Simulation summary

Crystal; Space group; Case; Functional; Remark; Result; measured
tetragonal Mn-Fe-Co-Ni compound MnFe₄Co₄Ni; P4mm, no. 99; +1.5% uniaxial strain along [110]; DFT (PBEsol); -; atomic volume 11 Å^3/atom; -
monoclinic Ag-Bi compound Ag₃Bi₂; C2/m, no. 12; -; HSE12s; -; atomic volume 24 Å^3/atom; -
monoclinic Co₂Au₂TeO₆; C2/m, no. 12; +3% biaxial strain in the (010) plane; optB86b-vdW+SOC; -; magnetic moment 0.5 μB/atom; -
orthorhombic Au-In compound Au₃In₂; Fddd, no. 70; -; rSCAN; -; D(E) averaged from about 0.2 eV below to about 0.2 eV above E_F 0.289 states/eV per atom; -
orthorhombic Ni₅IrGe₃ (nickel iridium germanide); Amm2, no. 38; -; HSE06 hybrid DFT; -; D(E) averaged from about 0.2 eV below to about 0.2 eV above E_F 0.195 states/eV per atom; -
rhombohedral NaLi₂CrF₆ (sodium lithium chromium fluoride); R-3, no. 148; -; SevenNet-l3i5 (machine-learned potential); -; softest optical mode frequency at q = 0 (negative if unstable) 109.5 1/cm; -
orthorhombic BeCd₂Te₃ (beryllium cadmium telluride); Cmc2₁, no. 36; -; r2SCAN meta-GGA; -; "strong-absorption onset (α = 10 μm⁻¹) 2.910 eV; R at 589 nm 26.68 %; real part of the complex refractive index at 589 nm 3.136; optical constant k at λ = 589 nm 0.045; real part of the complex refractive index at 193 nm 1.567; optical constant k at λ = 193 nm 2.361"; -
TiTa2Mo; F-43m; -; LAK; -; formation energy from the elements 0.0 eV/atom; -
tetragonal Ti-Fe-Co compound Ti₂FeCo₉; P4/mmm, no. 123; -; EAM (force field); -; "Voigt–Reuss–Hill shear modulus 53.13 GPa; modulus of elasticity (Hill average) 143.4 GPa; c11 200.3 GPa; c12 130.9 GPa; c13 147.8 GPa; c33 180.6 GPa"; -
rhombohedral cesium hexafluorobromate; R-3m, no. 166; +3% uniaxial strain along [0001]; DFT (PBEsol); -; atomic volume 20 Å^3/atom; unstrained CsBrF6 (R-3): volume = 17.48 Å³/atom (diffraction)
monoclinic HgPb₂S₂Cl₂; C2/m, no. 12; +3% biaxial strain in the (001) plane; HSE06 hybrid DFT; -; atomic volume 34 Å^3/atom; -
Ti4AlN3; P63/mmc; -; DFT (PBEsol); -; formation energy from the elements -1.6 eV/atom; -
trigonal Hf₂Zr₂NbS₁₀ (hafnium zirconium niobium sulfide); P3m1, no. 156; +1% biaxial strain in the (0001) plane; rev-vdW-DF2; -; atomic volume 22 Å^3/atom; -
orthorhombic NiGeO₃; Cmcm, no. 63; -; HLE17; -; magnetic moment 0.4 μB/atom; -
monoclinic PbHgAg₂S₂Te₂; C2, no. 5; -1% uniaxial strain along [010]; HSE06 hybrid DFT; doubtful; calculated minimum direct energy gap 0.237 eV; -
trigonal Fe-Co-Pt compound Fe₂Co₃Pt; P-3m1, no. 164; -; EAM (force field); without LO-TO splitting; maximum zone-center phonon frequency (no LO-TO splitting) 297 1/cm; -